Computed values

In₅GaSb₃As₃ in Cm | r²SCAN | theoretical bandgap energy 0.00 eV
SiBiTe₃ in P2₁/m | HSE | theoretical bandgap energy 0.00 eV; vs experiment: SiBiTe3 (R-3): band gap = 0.25 eV (infrared absorption edge)
BaCaZr2O6 in P4/mmm | GW (G0W0 from HSE06) | theoretical bandgap energy 5.37 eV
Pt₇Pd in Fm3̄m, (001) biaxial strain, ε = +2.25% | r²SCAN | theoretical bandgap energy 0.00 eV
C₇H₁₀O₅ in P1 | mBJ | theoretical bandgap energy 6.86 eV
Li₂CuTaSe₂S₂ in Fmm2 | GW (G0W0 from HSE06) | theoretical bandgap energy 2.29 eV
In₄NP₂Sb in P3m1 | GGA-PBEsol | theoretical bandgap energy 0.00 eV
Tl₄SnSe₈ in R3m | HSE12s | theoretical bandgap energy 0.00 eV
CaAu₄P₂ in R3̄m | GGA-PBEsol | theoretical bandgap energy 0.00 eV
C₄H₁₀F₄GeS₂ in P2₁/c, under 1.5 GPa | HISS | theoretical bandgap energy 6.59 eV
Hf₂ZrSn₂S₁₀ in P3̄m1 | rev-vdW-DF2 | theoretical bandgap energy 0.91 eV
Ba6MoWO12 in R-3, +2% biaxial strain in the (10-10) plane | TASK | theoretical bandgap energy 3.44 eV
Cd₂CrAl₃O₈ in R3̄m, under +2.25% shear between [112̄0] and [0001] | HSE | theoretical bandgap energy 4.10 eV
TcCuF6 in R-3, on the lattice of TcAgF6 | r²SCAN | theoretical bandgap energy 0.00 eV
zinc-blende SiGe in F-43m | rSCAN | theoretical bandgap energy 0.78 eV; vs experiment: Si0.5Ge0.5 (alloy, amorphous): optical gap = 1.45 eV (film, hydrogenated a-Si,Ge:H, about 50 at.% Ge, glow discharge, Tauc plot)
Co2IrNi3Ga2 in P-4m2 | HSE | theoretical bandgap energy 0.00 eV
Al8N4P2SbAs in Cm | r²SCAN | theoretical bandgap energy 0.00 eV
SrPtH₄ in Immm | r²SCAN | theoretical bandgap energy 2.02 eV
Cd4BeS5 in R3m | GGA-PBEsol | theoretical bandgap energy 1.25 eV
MgCdSn₂O₆ in R3 | HSE | theoretical bandgap energy 3.51 eV
LiO2Cl in P42/ncm | RS-DDH | theoretical bandgap energy 6.12 eV
Cs2PdHgBr6 in I4/mmm, -3% uniaxial strain along [100] | GLLB-SC | theoretical bandgap energy 2.62 eV
Cd₆S₂SeTe₃ in P3m1 | HSE | theoretical bandgap energy 0.95 eV
ZnPbHg₆S₈ in Pm | GW (G0W0 from r²SCAN) | theoretical bandgap energy 0.98 eV
Cu2HPS4 in P1 | TASK | theoretical bandgap energy 1.86 eV
Sr₂ZrPt₃Sb₄ in P4̄m2, (001) biaxial strain, ε = +1.2% | HSE12s+SOC | theoretical bandgap energy 0.00 eV
Pb2HgS2Cl2 in C2/m, +2% biaxial strain in the (001) plane | HSE | theoretical bandgap energy 3.02 eV
Ca3MgMo4O16 in C2, +3% shear strain between [001] and [010] | TASK | theoretical bandgap energy 3.51 eV
Ca₂BiInS₅ in Cmc2₁, under 6 GPa | r²SCAN | theoretical bandgap energy 1.93 eV
MnFeNi4Ga2 in P4/mmm | HISS | theoretical bandgap energy 0.00 eV
Ce₂AgAuSi₂ in P3m1 | PBEsol+SOC | theoretical bandgap energy 0.00 eV
NdSF in P4/nmm | M08-HX | theoretical bandgap energy 4.08 eV; vs experiment: optical gap = 2.6 eV (tetragonal, PbFCl type, diffuse reflectance)